Simulation summary

BaPbTe2 in I41/amd, (101) surface by r2SCAN+rVV10 -> E$_{surf}$ 0.45 J m⁻²
trigonal Ni$_8$MnO$_9$ in #162 by r2SCAN+U -> modulus of rigidity 102 GPa, Young's modulus of elasticity 263 GPa
fergusonite-type SmTaO$_4$ by r2SCAN meta-GGA -> optical dielectric constant 4.31, frequency of the softest optical mode at the Brillouin-zone center 107 cm^-1, highest optical phonon frequency for q → 0 including the nonanalytic term 826 cm^-1
tetragonal SrCa$_2$SiO$_5$ in #116 by r2SCAN meta-GGA -> density ρ 3.63 g/cm3, decomposition energy (negative if stable) 37 meV/atom, crystal binding energy relative to isolated atoms 6.01 eV per atom
tetragonal YHf$_2$N$_4$ in #122 by r2SCAN meta-GGA -> density ρ 10.29 g/cm3, decomposition energy (negative if stable) 284 meV/atom, crystal binding energy relative to isolated atoms 6.69 eV per atom, DOS(E$_F$) 0.29 per eV per atom
monoclinic Hg$_2$CdSe$_3$ in #9 by r2SCAN+rVV10 -> cell volume per atom 28.8 A^3/atom
Ca3Gd10Zr3S24 in P2/m by r2SCAN meta-GGA -> calculated VBM–CBM gap 0.43 eV
red lead (Pb$_3$O$_4$) by r2SCAN+rVV10 -> cell volume per atom 18.3 A^3/atom [expt.: volume = 18.20 Å³/atom (293 K, diffraction)]